First-principles data

According to AM05, wurtzite InN (P6₃mc) (ε_[0001] = -0.5%, uniaxial) (remark: without LO-TO splitting) has a top zone-centre optical mode of 561 cm^-1. When InN (F-43m) is measured, the highest zone-centre phonon is 457 cm⁻¹ (film, Raman scattering).

According to LDA, Ti₂CN (P4/mmm) has a DOS within ~0.2 eV of EF of 0.303 states/eV per atom and an average Fermi velocity of 6.149 10⁵ m/s.

According to PBE, NbTaNa₂Se₆ (R3) has a formation energy from the elements of -0.7 eV/atom.

At the PBEsol level, MnZnS₂ (Cm) shows a formation energy from the elements of -0.7 eV/atom.

According to GFN1-xTB (tight binding), SiGe (Ama2) (ε_[100] = -0.8%, uniaxial) has a softest optical mode frequency at q = 0 (negative if unstable) of 58.72 cm^-1.

According to PBEsol, a 2D form of TiPbCl₃I₃ (in-plane strain: +0.8%, biaxial) has an electron affinity (EA) of 5.1 eV.

At the r2SCAN level, Cr3Si-type Nb₃Sb (-3.6% (001) biaxial strain) (remark: doubtful) shows a DOS within ~0.2 eV of EF of 0.436 states/eV per atom.

At the PBEsol level, WO₃ (P4/nmm) (+1.5% (001) biaxial strain) shows a unit cell dimension a of 5.418 angstrom, a lattice constant c of 3.871 angstrom, a theoretical density of 6.777 g cm⁻³, an average nearest-neighbour interatomic distance of 1.855 angstrom, a shortest O nearest-neighbour distance of 1.786 angstrom and a longest O bond length in the first coordination shell of 1.924 angstrom. In the lab, unstrained WO3 (P21/c) shows a density of 7.16 g/cm³ (specific gravity). In the lab, unstrained WO3 (α (tetragonal), P4/nmm) shows a = 5.25, c = 3.915 Å (phase stable 720 to 900 C).